HSE06 predicts that Mn2AlB2 MAB phase (uniaxial strain ε = -2% along [001]) has a mean atomic volume of 9 Å³/atom. Experimentally, unstrained Mn2AlB2 (Cmmm) has a volume of 9.35 Å³/atom (diffraction). r2SCAN gives Mn2AlPt in P4/mmm (remark: not the ground state) a formation enthalpy of -0.6 eV/atom. r2SCAN gives MoPt5Cu4 in P4/mmm ((001)-plane biaxial strain: +1%) a unit cell dimension a of 2.793 Å, a cell length c of 17.82 Å, a theoretical density of 15.83 g cm⁻³, a mean NN distance of 2.646 Å, a shortest Mo nearest-neighbour distance of 2.738 Å and a maximum first-shell Mo–neighbour separation r_max of 2.793 Å. HSE06 predicts that Ca4Sn3O10 in I4/mmm has a formation enthalpy of -2.3 eV/atom.